Cs3TaS2Se2 (Fmm2), +2% biaxial strain in the (001) plane by DD-r2SCANH => calculated smallest direct gap 4.600 eV
ordered Hf1.5Ti0.5Rh (P4/mmm, tetragonal) by rev-vdW-DF2 => volume 18 Å³/atom
Ca6ZrSe2S6 (Fm-3m, cubic) by PET-OMat-S (machine-learned potential) => volume 25 Å³/atom
BaPdO3 (R-3) by PET-OMat-S (machine-learned potential) => volume 16 Å³/atom
Pb4CGe3 (P-4m2) by r2SCAN+rVV10+SOC => volume 28 Å³/atom
SnPb3Ge4Si4 (P1, triclinic) by vdW-DF2 (remark: doubtful: it includes the strain energy of another functional's geometry) => energy of mixing from SnGeSi and PbGeSi in the C2/m structure 5.165 meV/atom
TiSi2C3 (P63mc, hexagonal) by SOGGA11 => formation energy -0.3 eV/atom
C2CuN2S2 (P21/c, monoclinic) by r2SCAN+D3(BJ) => lowest optical phonon at the zone centre (negative if imaginary) 26.93 cm⁻¹
GeSi2 (P-3m1, trigonal), -1.5% equibiaxial strain in (0001) by r²SCAN => volume 20 Å³/atom
Na2PtF6 (Fm-3m, cubic) by PET-MAD-S 1.6 (machine-learned potential) => formation energy -2.2 eV/atom
Ca2Sb2O7 (C2/m, monoclinic) by MACE-MPA-0+D3(BJ) (machine-learned potential) => lowest optical phonon at the zone centre (negative if imaginary) 68.97 cm⁻¹
VCoGe (F-43m) by PBEsol => volume 13 Å³/atom
AlPSSe3 (P1, triclinic) by PBEsol => static dielectric constant 9
orthorhombic Sb2Se3 (Pnma, orthorhombic), -2% uniaxial strain parallel to [001] by r2SCAN+D3(BJ) (remark: without LO-TO splitting) => highest zone-center phonon 230 cm-1 [experimental value: Sb2Se3 (Pnma): highest zone-centre phonon 213 cm⁻¹ (at 300 K, by Raman spectroscopy, on a single crystal)]
Na4AgI5 (Immm, orthorhombic) by r²SCAN => volume 33 Å³/atom
GeSi6C (R3m) by r2SCAN+SOC => density of states within about 0.2 eV of the Fermi level 0.037 states/eV per atom